DFT results

Crystal & Symmetry & Case & Theory & Remark & Result & observed \\
\hline
ZrSnGe$_{2}$O$_{8}$ & Imm2 & - & PET-MAD-S 1.6 (machine-learned potential) & without LO-TO splitting & highest-frequency Γ mode without LO–TO splitting 836 cm^-1 & - \\
Tl$_{7}$InS$_{4}$ & P3m1 & - & SCAN+rVV10 & - & direction-averaged hole mass m$_{h}$ (harmonic mean) 0.426 m₀; mixing enthalpy with respect to P-3m1 In$_{2}$S and P-3m1 Tl$_{2}$S -4.944 meV per atom & - \\
AcLaTl$_{2}$Se$_{3}$S & Pm & - & LAK & - & direction-averaged hole mass m$_{h}$ (harmonic mean) 0.411 m₀ & - \\
VInSbF$_{6}$ & P3 & - & rVV10 & - & wavenumber of the lowest-lying optical phonon at the Brillouin zone centre (negative if imaginary) 78.62 cm^-1 & - \\
Sn$_{3}$S$_{4}$Se$_{2}$ & P3m1 & - & LAK & doubtful: it includes the strain energy of another functional's geometry & enthalpy of formation -0.44 eV atom⁻¹ & - \\
K$_{2}$ThSnSe$_{4}$ & P2/m & - & PBEsol & - & B$_{0}$ 35 GPa & - \\
In$_{6}$P$_{4}$SbAs & Cm & biaxial ε$_{∥}$ = +1.5%, (010) plane & HSE06 & - & calculated E$_{g}$ 0.19 eV & - \\
Rb$_{2}$HfBr$_{6}$ & I4/m & - & PBEsol & doubtful & average electron effective mass 1.37 m₀ & - \\
Zn$_{2}$GeSiN$_{4}$ & I-4 & biaxial ε$_{∥}$ = -1%, (001) plane & r2SCAN & - & calculated E$_{g}$ 3.08 eV & - \\
BaPt$_{2}$In$_{2}$ & I4/mmm & at p = 3 GPa & r2SCAN & - & volume per atom 23.5 Å³ per atom & - \\
PbGe$_{2}$Si$_{2}$ & Imm2 & - & PET-OMAD-S (machine-learned potential) & without LO-TO splitting & highest-frequency Γ mode without LO–TO splitting 436 cm^-1 & - \\
Cd$_{4}$MgS$_{4}$Se & R3m & - & PBEsol & - & average electron effective mass 0.12 m₀ & - \\
TiCr$_{2}$SiC$_{4}$ & P3m1 & - & optPBE-vdW & - & enthalpy of formation 0.09 eV atom⁻¹ & - \\
thortveitite-type scandium pyrogermanate & - & biaxial ε$_{∥}$ = -3%, (100) plane & r2SCAN & - & volume per atom 12.1 Å³ per atom & - \\
Sr2CaSbBrCl2 & P4/mmm & - & HSE06 & doubtful: it includes the strain energy of another functional's geometry & mixing enthalpy with respect to P4/mmm Sr$_{2}$CaSbBr$_{3}$ and P4/mmm Sr$_{2}$CaSbCl$_{3}$ 0.588 meV per atom & - \\
RbAg$_{2}$RhF$_{6}$ & R-3 & - & SevenNet-l3i5 (machine-learned potential) & without LO-TO splitting & highest-frequency Γ mode without LO–TO splitting 456 cm^-1 & - \\
BaSi2 & P6/mmm & -3% biaxial strain in the (11-20) plane & r2SCAN & doubtful: the k-mesh, or the interpolation on it, may be too coarse; without LO-TO splitting & highest-frequency Γ mode without LO–TO splitting 442 cm^-1 & BaSi2 (orthorhombic, Pnma): highest zone-centre phonon 486 cm⁻¹ (film, Raman microscopy) \\
scheelite-type PbWO4 & I41/a & started as I41/a & r2SCAN & without LO-TO splitting & highest-frequency Γ mode without LO–TO splitting 918 cm^-1 & highest zone-centre phonon 906 cm⁻¹ (scheelite, 300 K, Raman scattering) \\
SnGe & C2/m & - & LDA & without LO-TO splitting & highest-frequency Γ mode without LO–TO splitting 266 cm^-1 & - \\
Sc$_{2}$Pt$_{2}$BiSb & P-4m2 & - & optB88-vdW & doubtful: it includes the strain energy of another functional's geometry & mixing enthalpy with respect to F-43m ScPtSb and F-43m ScPtBi 2.170 meV per atom & - \\
BaIn$_{2}$TeSe$_{3}$ & C2 & biaxial ε$_{∥}$ = -3%, (100) plane & r2SCAN & - & longest Ba bond length in the first coordination shell 3.581 Å; lattice strain Δd/d$_{0}$ of the (100) planes 1.913 % & - \\
MoPAs & Cmc2$_{1}$ & biaxial ε$_{∥}$ = -1.5%, (001) plane & BEEF-vdW & - & volume per atom 15.8 Å³ per atom & - \\
PbCaF$_{4}$ & I4$_{1}$/amd & - & PBEsol & - & static dielectric constant 15.3 & - \\
Cs$_{2}$AcLaS$_{3}$O & Pm & - & BLYP & - & direction-averaged hole mass m$_{h}$ (harmonic mean) 0.973 m₀ & - \\
CdSnSe$_{2}$ & P4/mmm & lattice parameters set to CdHgSe$_{2}$ values & PBEsol & - & DOS within ~0.2 eV of E$_{F}$ 0.200 states/eV per atom; average electron speed at the Fermi level 7.523 10⁵ m/s & - \\
La4SnSe3 & I4/mmm & - & HSE06 & - & volume per atom 30.1 Å³ per atom & - \\
RuPSe & P21/c & at 12 GPa & PBEsol & - & volume per atom 15.1 Å³ per atom & - \\
Ta2MoPd & P4/mmm & - & PBEsol & - & B$_{0}$ 231 GPa & - \\
Ca2PtSn & P4/mmm & - & r2SCAN & - & volume per atom 24.4 Å³ per atom & - \\
gallium antimonide & - & shear strain of +1.2% between the [001] and [110] directions & rev-vdW-DF2 & - & strain energy E$_{s}$ 0.417 meV per atom; shear component of the stress tensor 0.404 GPa & - \\
Ba2RuZnO6 & Fm-3m & +1% uniaxial strain along [111] & HSE06 & not the ground state & magnetic moment 0.20 Bohr magnetons per atom & - \\
In2GaAsSb2 & I-4m2 & - & HSE06 & without LO-TO splitting & highest-frequency Γ mode without LO–TO splitting 217 cm^-1 & - \\